When TaWRh6 (space group P4/mmm) is calculated with r²SCAN, the rigidity modulus is 171 GPa, the Young's modulus is 432 GPa, the Poisson coefficient is 0.26, the ρ is 14.3 g/cc, the bulk modulus −V(∂P/∂V) is 300 GPa and the universal elastic anisotropy index is 0.28.
We ran r²SCAN on tetragonal Bi2HfMgNi2 (space group No. 122) and found that its rigidity modulus is 57.7 GPa, its Young's modulus is 145 GPa, its Poisson coefficient is 0.26, its ρ is 10.3 g/cc, its bulk modulus −V(∂P/∂V) is 99.0 GPa and its universal elastic anisotropy index is 0.03.
When CoZnSb (space group F-43m) is calculated with r²SCAN, the rigidity modulus is 43.7 GPa, the Young's modulus is 117 GPa, the Poisson coefficient is 0.34, the ρ is 8.18 g/cc, the bulk modulus −V(∂P/∂V) is 121 GPa and the universal elastic anisotropy index is 0.04.
We ran r2SCAN+rVV10 on monoclinic C14H8S2 (space group No. 14) and found that its rigidity modulus is 5.2 GPa, its Young's modulus is 13.8 GPa, its Poisson coefficient is 0.31, its ρ is 1.55 g/cc, its bulk modulus −V(∂P/∂V) is 11.8 GPa and its universal elastic anisotropy index is 5.5.
We ran r²SCAN on NbRh4Ga5 (space group P4/mmm) and found that its rigidity modulus is 79.0 GPa, its Young's modulus is 209 GPa, its Poisson coefficient is 0.32, its ρ is 10 g/cc, its bulk modulus −V(∂P/∂V) is 198 GPa and its universal elastic anisotropy index is 0.14.
We ran r2SCAN+rVV10 on Ca4MgSe5 (space group R-3m) and found that its rigidity modulus is 37.0 GPa, its Young's modulus is 91.0 GPa, its Poisson coefficient is 0.23, its ρ is 3.91 g/cc, its bulk modulus −V(∂P/∂V) is 56.3 GPa and its universal elastic anisotropy index is 0.17.
When Ti2V3Ru (space group P63/mmc) is calculated with r²SCAN, the rigidity modulus is 74.7 GPa, the Young's modulus is 198 GPa, the Poisson coefficient is 0.32, the ρ is 6.56 g/cc, the bulk modulus −V(∂P/∂V) is 188 GPa and the universal elastic anisotropy index is 0.06.
When monoclinic C2H8Cl2CoN4S2 (space group No. 9) is calculated with r2SCAN+rVV10, the rigidity modulus is 6.9 GPa, the Young's modulus is 18.0 GPa, the Poisson coefficient is 0.31, the ρ is 1.96 g/cc, the bulk modulus −V(∂P/∂V) is 13.8 GPa and the universal elastic anisotropy index is 1.4.
When chopinite Mg3(PO4)2 (space group P21/c) is calculated with r²SCAN, the rigidity modulus is 60.2 GPa, the Young's modulus is 149 GPa, the Poisson coefficient is 0.23, the ρ is 3.06 g/cc, the bulk modulus −V(∂P/∂V) is 89.6 GPa and the universal elastic anisotropy index is 0.50. When it is measured, the density is 2.74 g/cm³ (farringtonite, measured specific gravity) and the bulk modulus is 81.6 GPa (chopinite (Mg-sarcopside), Mg3(PO4)2-II, powder, 300 K, synchrotron energy-dispersive XRD).
When orthorhombic O3VZn (space group No. 62) is calculated with r2SCAN+U, the rigidity modulus is 106 GPa, the Young's modulus is 272 GPa, the Poisson coefficient is 0.29, the ρ is 5.66 g/cc, the bulk modulus −V(∂P/∂V) is 209 GPa and the universal elastic anisotropy index is 0.22.
We ran r2SCAN+U on Ag2NiF8 (space group P21/c) and found that its rigidity modulus is 19.6 GPa, its Young's modulus is 50.0 GPa, its Poisson coefficient is 0.27, its ρ is 4.89 g/cc, its bulk modulus −V(∂P/∂V) is 34.7 GPa and its universal elastic anisotropy index is 2.5.
We ran r²SCAN on ScMgAuZn (space group F-43m) and found that its rigidity modulus is 38.8 GPa, its Young's modulus is 102 GPa, its Poisson coefficient is 0.31, its ρ is 7.70 g/cc, its bulk modulus −V(∂P/∂V) is 90.4 GPa and its universal elastic anisotropy index is 2.1.
When monoclinic Ag2Au4Ba3 (space group No. 12) is calculated with r²SCAN, the rigidity modulus is 18.1 GPa, the Young's modulus is 48.0 GPa, the Poisson coefficient is 0.33, the ρ is 9.09 g/cc, the bulk modulus −V(∂P/∂V) is 42.7 GPa and the universal elastic anisotropy index is 0.45.
When BaAg2In (space group P63/mmc) is calculated with r²SCAN, the rigidity modulus is 17.9 GPa, the Young's modulus is 46.7 GPa, the Poisson coefficient is 0.30, the ρ is 6.72 g/cc, the bulk modulus −V(∂P/∂V) is 37.8 GPa and the universal elastic anisotropy index is 0.84.
When paraelectric antimony sulphoiodide (space group No. 62) is calculated with r2SCAN+rVV10, the rigidity modulus is 12.2 GPa, the Young's modulus is 30.8 GPa, the Poisson coefficient is 0.26, the ρ is 5.17 g/cc, the bulk modulus −V(∂P/∂V) is 20.1 GPa and the universal elastic anisotropy index is 1.5. When it is measured, the density is 5.33 g/cm³ (308 K, X-ray).
When hexagonal As4LaMn6 (space group No. 187) is calculated with r²SCAN, the rigidity modulus is 47.7 GPa, the Young's modulus is 117 GPa, the Poisson coefficient is 0.23, the ρ is 6.62 g/cc, the bulk modulus −V(∂P/∂V) is 71.9 GPa and the universal elastic anisotropy index is 0.09.